Calculated properties

crystal	symmetry	case	method	remark	result	expt.
CuAu-ordered GaAlAs2	P-4m2	-1.5% biaxial strain in the (001) plane, other dimensions held	PBE	-	theoretical band gap 1.03 eV	-
CdSnGa4O8	F-43m	-	PBEsol	-	calculated density 6.343 g/cm^3; average nearest-neighbor distance ⟨d_NN⟩ 2.054 Å; cell parameter a 8.742 Å; average of the 4 shortest interatomic distances from the Sn site 2.193 Å	-
RuPd2Ni3Si3	Amm2	-1.5% equibiaxial strain in (001)	PBEsol	-	longest Si bond length in the first coordination shell 2.623 Å; strain component in the direction normal to (001) 1.906 %	-
α-GeTe	R3m	-	r2SCAN	-	lowest Γ-point phonon frequency excluding acoustic modes (imaginary reported as negative) 106.0 cm-1	-
VAsO5	P2_1/c	-	PBE+U	-	cell parameter a 6.447 Å; b lattice parameter 9.347 Å; cell length c 9.112 Å; interaxial angle β in the conventional cell 135.0 degrees	a = 6.334, b = 8.283 Å (single crystal, 298 K, single-crystal X-ray diffraction, on the paper's own axes)
Ru5Pt3	Pmm2	-	PET-OMAD-S (machine-learned potential)	-	bulk modulus K 302 GPa	-
WNbS4	P-6m2	-	rVV10	-	formation energy per atom -1.02 eV per atom	-
TiNiCu	I4mm	uniaxial [110] strain of +1%	LDA	-	theoretical band gap 0.00 eV	-
CsCl-type MgAg	-	-	r2SCAN	-	density of states within about 0.2 eV of the Fermi energy 0.264 states/eV per atom; mean carrier speed at the Fermi energy 13.80 10⁵ m/s; polycrystalline shear modulus in the Voigt-Reuss-Hill approximation 31.41 GPa; modulus of elasticity (Hill average) 82.30 GPa; elastic constant C11 89.74 GPa; elastic constant C12 63.44 GPa	C11 = 85 GPa, C12 = 56 GPa (B2, single crystal, 298 K)
ordered Sn0.25Ge0.25Si0.5O2	Imm2	-1% equibiaxial strain in (010)	BLYP	-	hole eff. mass (directional harmonic avg.) 1.416 m0	-
rocksalt NaF	Fm-3m	uniaxial [110] strain of +2%	MACE-MPA-0 (machine-learned potential)	-	atomic volume 13.5 A^3/atom	unstrained NaF (Fm-3m): volume = 12.49 Å³/atom (341 K, diffraction)
VWSSe3	P3m1	-	PBE	-	total magnetic moment per atom 0.14 Bohr magnetons per atom	-
ordered Mg0.5Cd0.5SnO3	R3	-1% equibiaxial strain in (0001)	PBE	-	average electron effective mass 0.23 m0	-
ordered Zr0.25Hf0.75O2	Cmmm	[001]–[100] shear strain: +5.4%	LDA	-	theoretical band gap 3.41 eV	-
LiGaSSe	-	2D sheet	LDA	doubtful: the cell's symmetry or starting geometry may have kept it from a lower structure	density of states within about 0.2 eV of the Fermi energy 1.316 states/eV per atom	-
ordered InSb0.25P0.75	P-43m	keeping the In4SbAs3 lattice	SevenNet-l3i5 (machine-learned potential)	-	polycrystalline shear modulus in the Voigt-Reuss-Hill approximation 25.17 GPa; modulus of elasticity (Hill average) 60.33 GPa; elastic constant C11 59.69 GPa; elastic constant C12 20.19 GPa; elastic constant C44 29.60 GPa; VRH Poisson's ratio 0.199	-
Cr2O3	R-3c	-1% biaxial strain in the (0001) plane	rigid-ion Morse (force field)	-	ΔE vs. the undeformed cell 2.521 meV atom⁻¹; mean in-plane stress σ_∥ (positive = tensile) -4.147 GPa	-
stishovite (SiO2)	P4_2/mnm	-	LDA	-	theoretical lowest direct band-gap energy E_dir 5.762 eV	optical gap = 8.75 eV (single crystal, 290 K, optical absorption threshold)
h-BN	P63/mmc	at 4.5 GPa	GFN1-xTB (tight binding)	-	average electron effective mass 0.49 m0	-
Cs2AgSbI6	P4/mmm	at p = 4 GPa	rSCAN	-	theoretical band gap 0.00 eV	-
La3ReO8	Cmcm	-	PBEsol	-	formation energy per atom -2.91 eV per atom	-
Mn2CoCuSb2	R3m	-	PET-OMat-S (machine-learned potential)	-	elastic constant C44 46.55 GPa; VRH Poisson's ratio 0.288; speed of sound (longitudinal, polycrystalline) 4.554 km s⁻¹; polycrystalline shear wave velocity 2.483 km s⁻¹; θ_D from elastic constants 316.8 K	-
CeOTe	-	2D sheet	HSEsol	doubtful: this k-mesh is coarse for a metal	workfunction 5.41 eV	-
Co4S5F3	Imm2	-	PBE	-	calculated density 4.451 g/cm^3; average nearest-neighbor distance ⟨d_NN⟩ 2.112 Å; cell parameter a 6.756 Å; b lattice parameter 7.289 Å; cell length c 6.864 Å; average distance from the Co site to its first coordination shell 2.144 Å	-
ZrFe6Ge6	P6/mmm	-	PBE	-	density of states within about 0.4 eV of the Fermi energy 0.859 states/eV per atom; near-E_F spin polarization -20.12 %; maximum site-projected spin moment 1.934 μ_B	ordered moment = 1.96 μB (for Fe, 2 K, powder neutron diffraction)
TaSnSe4	P-3m1	-	PBE+D3(BJ)	-	formation energy per atom -0.52 eV per atom	-
TlAlSSe	P4/mmm	-	PBEsol	-	theoretical band gap 0.00 eV	-
LaHgGa	P-6m2	-	PBEsol	-	formation energy per atom -0.61 eV per atom	-
ordered Zr1.5Ti1.5InC	P-4m2	biaxially strained by +2.25% in the (001) plane, cell otherwise fixed	PBEsol	-	density of states within about 0.2 eV of the Fermi energy 0.699 states/eV per atom; ΔE vs. the undeformed cell 18.14 meV atom⁻¹; mean in-plane stress σ_∥ (positive = tensile) 7.315 GPa	-
ordered Na0.5Li0.5Sn2As2	P2/m	+0.8% equibiaxial strain in (001)	PBE	-	density of states within about 0.2 eV of the Fermi energy 0.337 states/eV per atom; ΔE vs. the undeformed cell 0.731 meV atom⁻¹; mean in-plane stress σ_∥ (positive = tensile) 0.600 GPa	-
ordered Hf0.25Zr0.75O2	P-4m2	-	PBEsol	doubtful: it includes the strain energy of another functional's geometry	formation energy per atom -3.63 eV per atom	-
NbW2TaSi5	Cm	-	r2SCAN	-	calculated density 9.719 g/cm^3; average nearest-neighbor distance ⟨d_NN⟩ 2.566 Å; cell parameter a 8.909 Å; b lattice parameter 3.309 Å; cell length c 9.402 Å; interaxial angle β in the conventional cell 105.4 degrees	-